[DD-RSH-CAM] NaYbO2 in R-3m (remark: 4f levels left out): calculated minimum vertical band gap = 7.485 eV [measured: band gap = 4.5 eV (optical absorption)]
[r²SCAN] Zr5Al3 in I4/mcm, -0.75% strain applied along the [001] axis: V/N = 20.5 Å3/atom
[PET-OMAD-S (machine-learned potential)] CaAl2P2 in R-3m: V/N = 20.9 Å3/atom
[r²SCAN] VRhPtPd in P4mm: density = 13.29 g/cc, average nearest-neighbor distance = 2.632 Å, unit-cell parameter a = 2.717 Å, cell parameter along the c axis = 7.707 Å, average of the 12 shortest interatomic distances from the V site = 2.651 Å
[r²SCAN+SOC] Hf3Ta4TiSi4 in Amm2, +2% biaxial strain in the (001) plane, other dimensions held: density of electronic states g(E) within roughly 0.4 eV on either side of the Fermi level = 0.522 states/eV per atom
[RS-DDH] lanthanum zirconate pyrochlore, +2.4% equibiaxial strain in (111): calculated band gap Eg = 6.12 eV
[vdW-DF-C09] Mg2TiPN4 in Fmm2: net magnetic moment μ = 0.00 μB/atom
[rev-vdW-DF2] MgGe2I6 in C2/m: V/N = 35.4 Å3/atom
[GGA-PBEsol] AgCuS in Pnma: average electron effective mass = 0.25 m₀
[GGA-PBEsol] PtCo2Ni9 in P4/mmm, at 4 GPa: V/N = 10.7 Å3/atom
[r²SCAN] NbWC2 in Pmm2: unit-cell parameter a = 2.852 Å, b-axis lattice constant = 8.979 Å, cell parameter along the c axis = 5.157 Å, density = 11.35 g/cc, average nearest-neighbor distance = 2.215 Å, shortest center-to-vertex distance in the W coordination polyhedron = 2.198 Å
[HSE] InGaP2 in P3m1, -1.5% biaxial strain in the (0001) plane: calculated minimum vertical band gap = 1.499 eV, hole effective mass (harmonic mean over directions) = 0.300 m₀ [measured: unstrained Ga0.5In0.5P (alloy, F-43m): band gap = 1.9 eV (298 K, direct, random alloy (disordered Ga/In))]
[PET-MAD-S 1.6 (machine-learned potential)] Hg2CdSTe2 in I-4m2: Hill shear modulus = 6.91 GPa, isotropic Young's modulus in the Voigt–Reuss–Hill (VRH) scheme = 19.69 GPa, elastic modulus C11 = 65.91 GPa, elastic modulus C12 = 25.24 GPa, elastic modulus C13 = 38.14 GPa, elastic modulus C33 = 52.66 GPa
[rev-vdW-DF2] BiTaTe4 in C2/m: V/N = 31.6 Å3/atom
[r²SCANh] Ba2CdSeO6 in Fm-3m: calculated minimum vertical band gap = 1.482 eV
[PET-MAD-S 1.6 (machine-learned potential)] Cd4SSeTe2 in I-42m: elastic modulus C44 = 19.03 GPa, Poisson's ratio νH in the Hill approximation = 0.361, polycrystalline longitudinal sound velocity = 3.370 km s⁻¹, speed of sound (shear waves, polycrystal) = 1.569 km s⁻¹, Debye temperature from elastic constants = 167.5 K
[HSE12s] Be2SnPbAs4 in I-4, at 3 GPa: calculated minimum vertical band gap = 0.850 eV
[HSE06+D3(BJ)] C16Cl8N2 in P-1: average electron effective mass = 4.44 m₀
[SevenNet-l3i5 (machine-learned potential)] In3Ga2Sb5 in C2: Hill shear modulus = 14.44 GPa, isotropic Young's modulus in the Voigt–Reuss–Hill (VRH) scheme = 37.95 GPa, Poisson's ratio νH in the Hill approximation = 0.314, Vickers hardness (empirical model) = 2.181 GPa, polycrystalline longitudinal sound velocity = 3.144 km s⁻¹, speed of sound (shear waves, polycrystal) = 1.638 km s⁻¹
[WC] FePt2Ni in P4/mmm, -0.75% equibiaxial strain in (001): net magnetic moment μ = 1.19 μB/atom
[r²SCAN] CaV2O4 in Cmcm (remark: not the ground state; doubtful: the cells may be in different spin or electronic states, so their differences needn't come from the stated change): bulk modulus B = 217 GPa
[GGA-PBEsol] HfTi3CrC5 in R3m: E_form = -0.70 eV/atom
[r²SCAN] In2GaAlN4 in Imm2, -1% equibiaxial strain in (001): average electron effective mass = 0.15 m₀
[r²SCAN+rVV10] MgSn5O6 in P4mm: average electron effective mass = 0.37 m₀
[GGA-PBEsol] Cr2PdTe6 in P-31m: calculated band gap Eg = 0.00 eV
[GGA-PBEsol] In2CN2O2 in P63/mmc: average electron effective mass = 0.41 m₀
[r²SCAN+D3(BJ)-ATM] C5H5BO4 in P21/c, +2.4% equibiaxial strain in (001): V/N = 9.9 Å3/atom [measured: unstrained C5H5BO4 (P21/c): volume = 9.85 Å³/atom (100 K, diffraction)]
[DFT-LDA] NiRu7 in P-6m2, -1% equibiaxial strain in (10-10): density of electronic states g(E) within roughly 0.2 eV on either side of the Fermi level = 1.105 states/eV per atom
[rVV10] C6H3Cl2NO2 in P21/m, at 2 GPa (remark: doubtful: two programs disagree under rVV10): average electron effective mass = 2.14 m₀
[PET-OMat-S (machine-learned potential)] Hf3Rh2PdAl3 in P-62m: Hill shear modulus = 53.05 GPa, isotropic Young's modulus in the Voigt–Reuss–Hill (VRH) scheme = 141.4 GPa, elastic modulus C11 = 202.7 GPa, elastic modulus C12 = 96.38 GPa, elastic modulus C13 = 126.3 GPa, elastic modulus C33 = 165.2 GPa
[MACE-MPA-0 (machine-learned potential)] La2TaNbO8 in P2 (remark: without LO-TO splitting): top zone-centre optical mode = 745 cm-1
[r²SCAN] B3N2P in Fmm2, at 3 GPa (remark: doubtful: the gap is so narrow that the bands may be crossed or inverted): calculated band gap Eg = 0.11 eV